With RPBE, we obtain for the (110) surface of Ga2PSb in Pmn21 (10.7 Å film) an ionization potential of 4.76 eV.
With optB88-vdW, we obtain for the (010) surface of monoclinic In3GaN4 in Cm (3.4 Å slab) an ionization potential of 5.45 eV.
With hybrid DFT (HSE06), we obtain for a sheet of BiSbTe3 in R3m (1 layer) (remark: doubtful) an ionization potential of 5.37 eV.
Calculations on the (010) surface of SnSiGe in Cm (6.3 Å film, hydrogen-capped) with DFT (PBE) yield an ionization potential of 4.76 eV.
Calculations on the (11-20) surface of LaY2LuO6 in P3m1 (7.4 Å film) with RPBE yield an ionization potential of 3.85 eV.
Experiment gives GeSe (orthorhombic (GeS-type, Pnma)) an ionisation energy of 5.47 eV (photoemission). Calculations on a nanosheet of alpha-GeSe in Pnma (1L) with DFT (LDA) yield an ionization potential of 4.38 eV.
Calculations on the (11-20) surface of rhombohedral LiMgH3 in R3c (9.9 Å slab) with DFT (PBE) yield an ionization potential of 5.40 eV.
With PBE+D3(BJ), we obtain for a nanosheet of rhombohedral InGaS2 in R3m (N = 4 layers) (remark: doubtful) an ionization potential of 5.08 eV.
With HSE06@PBE, we obtain for the (010) surface of monoclinic LaYO3 in P2_1/m (7.5 Å slab) an ionization potential of 5.35 eV.
With HSE06@PBE, we obtain for a nanosheet of ZnSiCl6 an ionization potential of 8.56 eV.
With PBE+D3(BJ), we obtain for a nanosheet of monoclinic SnPt2S3Se3 in Cm (1L) (remark: doubtful) an ionization potential of 5.52 eV.
With DFT (LDA), we obtain for the (11-20) surface of rhombohedral In2CTe in R3m (3.9 Å slab) an ionization potential of 5.24 eV.